Task: estimate the r2SCAN result for rock-salt potassium chloride.
Answer: calculated E_gap 5.83 eV
As measured, KCl (Fm-3m) has a band gap of 8.7 eV.

Task: estimate the PET-OMat-S (machine-learned potential) result for the (100) surface plane of YVAl6 (space group I4mm, #107) (8.0 Å film).
Answer: surface energy σ 1.15 J/m^2

Q: What does PBEsol give for the (10-10) surface plane of RbZnBr3 (space group P63/mmc, #194) (12.7 Å film)?
A: The surface energy σ is 0.09 J/m^2.

Task: estimate the HSEsol result for a B dopant on a Sn site (BSn) in zinc-blende tin carbide (25% B) (remark: doubtful).
Answer: net spin magnetization integrated over the cell 0.111 Bohr magnetons and largest local spin magnetic moment μ_spin 0.017 Bohr magnetons

Q: What does PBE+D3(BJ) give for BiSb3Se2Te2S2 (space group Cm, #8)?
A: The excess enthalpy over a mechanical mixture of Cm BiSb3Se2Te4 and Cm BiSb3Se2S4 is 34.56 meV/atom.

Task: estimate the optB86b-vdW result for the (100) surface plane of δ-NbNi3 (8.4 Å film) (remark: doubtful: it includes the strain energy of another functional's geometry).
Answer: surface energy σ 2.51 J/m^2

Task: estimate the PBE result for the (001) surface plane of C11b tungsten disilicide (11.7 Å film).
Answer: workfunction 4.49 eV
Experiment gives WSi2 (I4/mmm) a work function of 4.7 eV (approximate mid-value of reported values).

Task: estimate the PBE result for the (11-20) surface plane of Zn3SSeTe (space group P3m1, #156) (6.1 Å film).
Answer: ionization energy 5.62 eV

Task: estimate the revPBE result for an ultrathin sheet of MoSSe (space group P-3m1, #164) (4 layers).
Answer: conduction band minimum below the vacuum level 4.48 eV

Q: What does PBEsol give for cubic potassium fluorosilicate (space group Fm-3m, #225)?
A: The unit-cell parameter a is 8.089 Å.
When K2SiF6 (Fm-3m) is measured, a = 8.19 Å (J1_1 (K2PtCl6 type), diffraction).

Q: What does PBEsol give for the (100) surface plane of CuCrF4 (space group Cmmm, #65) (10.1 Å film)?
A: The electronic DOS in a window of about ±0.2 eV centered on the Fermi energy is 0.432 states/eV per atom, the spin polarisation near the Fermi level is 44.50 % and the largest local spin magnetic moment μ_spin is 3.410 Bohr magnetons.

Q: What does PBEsol give for WIr2 (space group Fd-3m, #227)?
A: The heat of formation is 0.32 eV atom⁻¹.

Task: estimate the PBEsol result for a Ga dopant on a Ge site (GaGe) in ordered PtGe0.5Si0.5 (space group Pmn21, #31) (1 in 8).
Answer: substitutional energy -0.66 eV

Q: What does PBEsol give for ThCr2Si2-type BaRu2As2?
A: The electronic DOS in a window of about ±0.4 eV centered on the Fermi energy is 0.399 states/eV per atom.

Q: What does RPBE give for a Sn dopant on an Al site (SnAl) (11-fold site) in Cu2Al3 (space group P-3m1, #164) (16.7% Sn)?
A: The electronic DOS in a window of about ±0.4 eV centered on the Fermi energy is 0.335 states/eV per atom.

Task: estimate the vdW-DF-cx result for Li substituting for Mg in MgSiN2 (space group R-3m) (1 in 7).
Answer: calculated largest gap near EF 4.572 eV and calculated energy separation between the highest filled and lowest empty states 0.000 eV
When undoped MgSiN2 (Pna21) is measured, the band gap is 5.6 eV (X-ray emission and absorption).

Task: estimate the PBE result for RhPtPb4 (space group Cmme, #67).
Answer: unit-cell parameter a 5.897 Å, lattice constant b 9.825 Å, lattice constant c 9.839 Å, density 13.13 g/cm^3, ⟨dNN⟩ 2.953 Å and minimum atomic pair distance r_min 2.931 Å

Q: What does PBE+D3(BJ) give for Ni11Ge2Te4 (space group P4mm, #99)?
A: The unit-cell parameter a is 3.665 Å and the lattice constant c is 18.78 Å.

Q: What does LDA give for the (10-10) surface plane of wurtzite silicon carbide (5.3 Å film, hydrogen-capped)?
A: The calculated lowest direct bandgap is 3.432 eV.
Experiment gives bulk SiC (cubic, F-43m) a smallest direct gap of 6.0 eV (300 K).

Q: What does PBEsol give for a thin film exposing the (010) face of ZrNi (about 15 Å thick, with Hf for the outermost Zr)?
A: The ⟨dNN⟩ is 2.604 Å, the geometric thickness (center to center of the outermost atoms) is 12.37 Å and the dNN between a substituted site and the rest of the film is 2.613 Å.

Task: estimate the optB88-vdW result for a neutral missing Se atom (VSe) (site 3 of 3) in PtPdSe3S (space group P21, #4) (24-atom cell).
Answer: calculated energy separation between the highest filled and lowest empty states 0.063 eV

Q: What does PBE give for the (100) surface plane of LaSH (space group P4/nmm, #129) (16.3 Å film)?
A: The surface energy σ is 0.91 J/m^2.

Task: estimate the PW91 result for the (11-20) surface of InGaAsSb (space group R3m) (8.8 Å film).
Answer: calculated lowest direct bandgap 0.775 eV

Q: What does SevenNet-0 (machine-learned potential) give for antifluorite Mg2Sn (space group Fm-3m)?
A: The mean atomic volume is 26.4 Å3/atom.
Experimentally, it has a volume of 25.80 Å³/atom (diffraction).

Q: What does PBEsol give for a Zn dopant on a Pd site (ZnPd) (site 1 of 2) in Pd3Ni4Ge4Si (space group Fmm2, #42) (1 in 6)?
A: The electronic DOS in a window of about ±0.4 eV centered on the Fermi energy is 0.457 states/eV per atom.

Q: What does PBEsol give for an As dopant on a P site (AsP) in KH2PO3Te (space group Cm, #8) (1 in 4)?
A: The substitutional energy is 2.52 eV.

Q: What does r2SCAN give for A15 triniobium aluminide?
A: The mean atomic volume is 17.4 Å3/atom.

Task: estimate the PBE result for the (010) surface plane of Al3InP2Sb2 (space group Cm, #8) (8.4 Å film).
Answer: ionization energy 5.18 eV

Q: What does PBE give for the (001) surface plane of monoclinic hafnia (7.9 Å film) (remark: doubtful: the cells may differ in a second way, such as a distortion that only some of them made, so their differences needn't come from the stated change)?
A: The ⟨dNN⟩ is 2.001 Å, the separation of the film's two opposite outermost atomic planes is 7.278 Å and the minimum atomic pair distance r_min is 1.980 Å.

Task: estimate the optB86b-vdW result for W2MoGe2Si4 (space group Fmm2, #42).
Answer: electronic DOS in a window of about ±0.4 eV centered on the Fermi energy 0.160 states/eV per atom

Task: estimate the PBE0@PBE result for a sheet of W2S3Te (space group Pmn21) (2 layers) (remark: doubtful).
Answer: conduction band minimum below the vacuum level 4.50 eV

Q: What does PBE+D3(BJ) give for Si2AsP (space group Cm) (remark: doubtful)?
A: The effective mass of electrons is 0.36 m_e.